Calculated properties

| Compound | Space group | System | Method | Remark | Result | observed |
|---|---|---|---|---|---|---|
| chalcopyrite silver aluminum sulfide | - | -1.2% biaxial strain in the (110) plane | MGGAC | - | calculated E$_{gap}$ 3.01 eV | unstrained AgAlS2 (I-42d): band gap = 3.19 eV (single crystal, 300 K, thermoreflectance) |
| titanium nitride bromide | R$\bar{3}$m | -3% uniaxial strain along [11-20], other dimensions held | rVV10 | without LO-TO splitting | highest-frequency Γ mode without LO–TO splitting 584 cm⁻¹ | - |
| BaCu2P2 | P4/nmm | - | r2SCAN | - | lowest Γ-point phonon frequency excluding acoustic modes (imaginary reported as negative) 88.73 cm⁻¹ | - |
| MgSnTeO$_6$ | P312 | - | SCAN+rVV10 | - | average electron effective mass 0.33 m_0 | - |
| TiCoS$_2$ | P$\bar{3}$1m | - | PBEsol | doubtful: the cell and its end members may not have kept one structure | enthalpy of mixing ΔH$_{mix}$ from the P63/mmc end members TiS and CoS 85.37 meV per atom | - |
| ε-Ti2N | P42/mnm | -0.75% uniaxial strain along [110] | HSE06 | - | lowest Γ-point phonon frequency excluding acoustic modes (imaginary reported as negative) 73.94 cm⁻¹ | - |
| AgMgSbO$_4$ | I$\bar{4}$ | - | PBEsol+D3(BJ) | - | average electron effective mass 0.37 m_0 | - |
| AgZn4Al2 | C2/m | - | HSE06 | doubtful | density of states within about 0.2 eV of the Fermi energy 0.302 states/eV per atom | - |
| RbAlSi | P$\bar{6}$m2 | - | rSCAN | - | volume 30.3 Å³/atom | - |
| Cr$_3$Rh | Pm$\bar{3}$m | - | PBEsol | - | density of states within about 0.2 eV of the Fermi energy 1.383 states/eV per atom; mean Fermi speed 3.946 10⁵ m/s | - |
| Mg2Cd2HgSeTe4 | Cm | - | PET-OMAD-S (machine-learned potential) | - | volume 32.6 Å³/atom | - |
| Ca2AuN | R-3m | - | WC | - | heat of formation -0.95 eV per atom | - |